Simulation summary

According to r²SCAN, a substitutional oxygen impurity at the nitrogen site (O(N)) in a sheet of ZrNCl (1 in every 8 substituted) has an a-axis length of 3.561 Å, a unit-cell parameter b of 4.150 Å, a geometric thickness (center to center of the outermost atoms) of 5.603 Å, a ⟨d_NN⟩ (dopant site, 4-fold coordination) of 2.201 Å and a ΔA_atom/A_atom of 1.097 %. At the r²SCAN level, rhombohedral Ir2PdNi (R-3m) shows an a-axis length of 2.703 Å, a lattice parameter c of 25.77 Å, a ρ of 16.79 g/cm³, a mean nearest-neighbour distance of 2.578 Å and a shortest interatomic distance d_min of 2.537 Å. According to r²SCAN, a substitutional cobalt impurity at the palladium site (Co(Pd)) (next to 4 Pd and 8 V) in tetragonal V2Pd3 (I4/mmm) (1 in every 15 substituted) has an a-axis length of 2.684 Å, a lattice parameter c of 19.27 Å, a ⟨d_NN⟩ (dopant site, 12-fold coordination) of 2.633 Å and a relative change in volume per atom of -1.373 %. At the r²SCAN level, a substitutional lead impurity at the mercury site (Pb(Hg)) in stannite Cu2HgSnS4 (1 in every 4 substituted) shows an a-axis length of 5.664 Å, a lattice parameter c of 10.85 Å, a ⟨d_NN⟩ (dopant site, 4-fold coordination) of 2.787 Å and a relative change in volume per atom of 1.970 %. According to r²SCAN, monoclinic BaSb2P (C2/m) has an a-axis length of 12.40 Å, a unit-cell parameter b of 8.613 Å and a lattice parameter c of 5.350 Å. According to r²SCAN, a substitutional aluminum impurity at the gallium site (Al(Ga)) in rhombohedral Y3GaN (R-3m) (1 in every 7 substituted) has an a-axis length of 6.706 Å, a lattice parameter c of 8.211 Å, a ⟨d_NN⟩ (dopant site, 12-fold coordination) of 3.357 Å and a relative change in volume per atom of 0.302 %. At the r²SCAN level, tetragonal YCuSi (P4/nmm) shows an a-axis length of 4.086 Å and a lattice parameter c of 6.588 Å. At the r²SCAN level, a substitutional gold impurity at the lead site (Au(Pb)) (site 1 of 2) in monoclinic MgPb4S5 (C2/m) (1 in every 12 substituted) shows an a-axis length of 7.065 Å, a unit-cell parameter b of 4.043 Å, a lattice parameter c of 17.23 Å, a ⟨d_NN⟩ (dopant site, 6-fold coordination) of 2.905 Å and a relative change in volume per atom of -1.445 %. According to GGA-PBEsol, monoclinic InNbO4 has an a-axis length of 4.850 Å, a unit-cell parameter b of 5.796 Å and a lattice parameter c of 5.143 Å. Measurements on it find a = 4.836, b = 5.771, c = 5.144 Å (powder X-ray diffraction, on the paper's own axes). According to r²SCAN, a substitutional silicon impurity at the zinc site (Si(Zn)) in cubic ZnTe (F-43m) (1 in every 16 substituted) has an a-axis length of 6.149 Å, a ⟨d_NN⟩ (dopant site, 4-fold coordination) of 2.833 Å and a relative change in volume per atom of 1.731 %. At the r²SCAN level, a substitutional phosphorus impurity at the nitrogen site (P(N)) in triclinic K2N2F (P-1) (1 in every 14 substituted) shows an a-axis length of 3.793 Å, a unit-cell parameter b of 4.007 Å, a lattice parameter c of 7.361 Å, a mean distance between the dopant and the closest atom of 1.577 Å and a relative change in volume per atom of 3.669 %. According to GGA-PBEsol, Cd substituting for Ti in InCoTiS3 (P21/m) (1 in 6) has an a-axis length of 8.160 Å, a unit-cell parameter b of 3.473 Å, a lattice parameter c of 8.550 Å, a ⟨d_NN⟩ (dopant site, 8-fold coordination) of 2.712 Å and a relative change in volume per atom of 1.447 %.